## monoclinic Au2P2Se3O (Cm)
HSE06+D3(BJ) results
theoretical band gap: 0.0 eV

## ferroelectric LiTaO3 (R3c)
DFT-LDA results
theoretical band gap: 3.8 eV
experimental value: optical gap 4.64 eV (single crystal, optical absorption)

## cubic NbW intermetallic (Pm-3m)
HSEsol results
theoretical band gap: 0.0 eV

## alpha-MoTe2
DD-PBE0 results
theoretical band gap: 1.0 eV
experimental value: band gap 0.94 eV (room-temperature photoluminescence)

## monoclinic ordered La3As1.5P0.5 (Cm), +1% uniaxial strain along [100]
HISS results
theoretical band gap: 0.0 eV

## 4Hb-TaS2, -0.5% biaxial strain in the (0001) plane
HSEsol results
theoretical band gap: 0.0 eV

## trigonal B2Al4AsSb5 (P3m1)
Hartree-Fock results
theoretical band gap: 5.6 eV

## trigonal Cd2Mg2SeTe3 (P3m1), +3% shear strain between [1-100] and [11-20]
rSCAN results
theoretical band gap: 1.6 eV

## trigonal LaMgNi2Ga2 intermetallic (P-3m1), at 9 GPa
HSEsol results
theoretical band gap: 0.0 eV

## monoclinic CsK2In2I5 (cesium potassium indium iodide) (C2/m)
evGW0@r2SCAN results
theoretical band gap: 3.7 eV

## rhombohedral Hf2WAl3 intermetallic (R-3m)
optB86b-vdW results
theoretical band gap: 0.0 eV

## rhombohedral ordered Mg0.75Hg0.25O (R-3m)
hybrid DFT (HSE06) results
theoretical band gap: 2.4 eV

## monoclinic WSeTe (C2/m), -1% biaxial strain in the (100) plane
r2SCAN+D3(BJ) results
theoretical band gap: 0.0 eV

## tetragonal Ag2HgSnS4 (silver mercury tin sulfide) (I-42m), +1% uniaxial strain along [001]
hybrid DFT (HSE06) results
theoretical band gap: 1.0 eV
experimental value: unstrained Ag2HgSnS4 (wurtzite-stannite, Pmn21): band gap 1.32 eV

## rhombohedral Cs3Ag3Sb2 (cesium silver antimonide) (R-3m)
DD-RSH-CAM results
theoretical band gap: 2.1 eV

## Ga2SbBi (I-42d), on the lattice of Al2SbBi
r2SCAN+rVV10 results
theoretical band gap: 0.0 eV